Computed values

Calculations on ZnLuPO in R-3m, no. 166 with DD-r²SCANH with spin-orbit coupling yield a calculated bandgap energy of 1.93 eV.
Calculations on Ga2Au2Ba in I4/mmm, no. 139 with r²SCAN+rVV10 yield an atomic volume of 22.7 A^3/atom.
With DFT (r2SCAN), we obtain for a (0 0 1) slab of Rh2LaNaO6 in Pmn21, no. 31 a surface formation energy of 1.33 J/m2.
Calculations on a (0 0 1) slab of Zn4Rb3As4I in P4/mmm, no. 123 with DFT (r2SCAN) yield a work function φ of 6.15 eV.
With DFT (r2SCAN), we obtain for ErKO2 in R-3m, no. 166 an atomic volume of 15.5 A^3/atom. In experiments on it, the volume is 15.78 Å³/atom (diffraction).
With r²SCAN+U+rVV10, we obtain for CuBF5 in C2/c, no. 15 a maximum local magnetic moment of 0.80 Bohr magnetons, a magnetization of 0.00 T and a ferromagnetic stabilization energy relative to the lowest competing magnetic order of -11 meV per magnetic atom.
Calculations on the (100) surface of GeAs in Pnnm with DFT (r2SCAN) yield a work function φ of 4.90 eV.
Calculations on BeMgSi2As4 in I-4, no. 82 with G0W0 with spin-orbit coupling yield a calculated bandgap energy of 1.98 eV.
Calculations on ZnLaSb2 in P21/c, no. 14 with optB86b-vdW yield a magnetization M of 0.00 μ_B/atom.
With r²SCAN, for the best-conducting or the mean polarisation, we obtain for Ba3AlO4 in I4/mcm a photon energy at which the imaginary part of the interband dielectric function reaches 1 (highest-conductivity polarization or polarization average) of 1.32 eV and a lowest plasmon resonance energy (max-conductivity or avg. polarization) of 0.81 eV.
With r²SCAN+DMFT at 600 K with a fixed double counting, paramagnetic, with an assumed rate for phonons, we obtain for Mn2Co4InSn in R-3m (double counting: fixed, bands: r2scan, kelvin: 600) a ρ_DMFT(600 K) of 196 μΩ-cm and a paramagnetic-state thermoelectric power at 600 K from dynamical mean-field theory of -9 μV K⁻¹.
With DFT (r2SCAN), we obtain for ε1-copper germanide in Pmmn, no. 59 an RMS Fermi velocity vF,rms of 9.40 10⁵ m/s, an a-axis plasma frequency of 6.91 eV, an intraband plasma frequency for b-axis polarisation of 7.69 eV and a c-axis plasma frequency of 6.33 eV.